Calculated properties

Formula  Symmetry  Case  Method  Result  measured
B2 ScAg  #221  -  optB88-vdW  second-order elastic constant C<sub>44</sub> 43.54 GPa; Voigt-Reuss-Hill Poisson ratio ν<sub>VRH</sub> 0.333; aggregate compressional wave velocity V<sub>P</sub> 4.465 km s⁻¹; isotropic aggregate V<sub>S</sub> 2.236 km s⁻¹; elastic Debye temperature θ<sub>D</sub> 274.1 K  -
fluorite-type cobalt disilicide  -  -  r²SCAN  second-order elastic constant C<sub>44</sub> 101.5 GPa  C44 84 GPa (single crystal, 298 K, ultrasonic)
Cu<sub>2</sub>AlGaSe<sub>4</sub>  #164  -  SevenNet-0 (machine-learned potential)  second-order elastic constant C<sub>44</sub> 7.27 GPa  -
Ba2SrZr3O9  P-3m1  -  rigid-ion Morse (force field)  second-order elastic constant C<sub>44</sub> 126.7 GPa; Voigt-Reuss-Hill Poisson ratio ν<sub>VRH</sub> 0.261; aggregate compressional wave velocity V<sub>P</sub> 7.339 km s⁻¹; isotropic aggregate V<sub>S</sub> 4.172 km s⁻¹; elastic Debye temperature θ<sub>D</sub> 564.4 K  -
iridium (Ir)  -  -  SCAN  second-order elastic constant C<sub>44</sub> 300.6 GPa; Voigt-Reuss-Hill Poisson ratio ν<sub>VRH</sub> 0.227; aggregate compressional wave velocity V<sub>P</sub> 5.716 km s⁻¹; isotropic aggregate V<sub>S</sub> 3.396 km s⁻¹; elastic Debye temperature θ<sub>D</sub> 469.1 K  C44 270 GPa (0 K), Poisson's ratio 0.26 (fcc, 298 K, annealed), longitudinal speed of sound 5.32 km/s (polycrystal), transverse speed of sound 3.14 km/s (cubic, 0 K), Debye temperature 410 K (fcc)
CeLaFe2Ge2  P4mm  -  PET-OMat-S (machine-learned potential)  second-order elastic constant C<sub>44</sub> 6.64 GPa  -
Os<sub>6</sub>Al<sub>2</sub>C  #123  -  MACE-MPA-0 (machine-learned potential)  second-order elastic constant C<sub>44</sub> 84.56 GPa; Voigt-Reuss-Hill Poisson ratio ν<sub>VRH</sub> 0.387; aggregate compressional wave velocity V<sub>P</sub> 4.803 km s⁻¹; isotropic aggregate V<sub>S</sub> 2.064 km s⁻¹; elastic Debye temperature θ<sub>D</sub> 290.7 K  -
TiTaCN  #156  -  PET-OMat-S (machine-learned potential)  second-order elastic constant C<sub>44</sub> 65.17 GPa; Voigt-Reuss-Hill Poisson ratio ν<sub>VRH</sub> 0.295; aggregate compressional wave velocity V<sub>P</sub> 6.546 km s⁻¹; isotropic aggregate V<sub>S</sub> 3.530 km s⁻¹; elastic Debye temperature θ<sub>D</sub> 530.9 K  -
Cd<sub>2</sub>ZnTe<sub>3</sub>  #156  -  Stillinger-Weber (force field)  second-order elastic constant C<sub>44</sub> 16.84 GPa; Voigt-Reuss-Hill Poisson ratio ν<sub>VRH</sub> 0.311; aggregate compressional wave velocity V<sub>P</sub> 3.551 km s⁻¹; isotropic aggregate V<sub>S</sub> 1.858 km s⁻¹; elastic Debye temperature θ<sub>D</sub> 195.0 K  -
Cr<sub>2</sub>HfCN<sub>2</sub>  #156  -  MACE-MPA-0 (machine-learned potential)  second-order elastic constant C<sub>44</sub> 5.15 GPa; Voigt-Reuss-Hill Poisson ratio ν<sub>VRH</sub> 0.413  -
NiAl  R-3m  started as C2/m  MEAM (force field)  second-order elastic constant C<sub>44</sub> 119.3 GPa; ΔE relative to the CuPt-type structure 0.000 meV atom⁻¹; Voigt-Reuss-Hill Poisson ratio ν<sub>VRH</sub> 0.303; aggregate compressional wave velocity V<sub>P</sub> 6.302 km s⁻¹; isotropic aggregate V<sub>S</sub> 3.352 km s⁻¹; elastic Debye temperature θ<sub>D</sub> 476.1 K  NiAl (CsCl type (B2), Pm-3m): Poisson's ratio 0.31
Ca<sub>3</sub>GaN<sub>3</sub>  #123  -  MACE-MPA-0 (machine-learned potential)  second-order elastic constant C<sub>44</sub> 31.73 GPa  -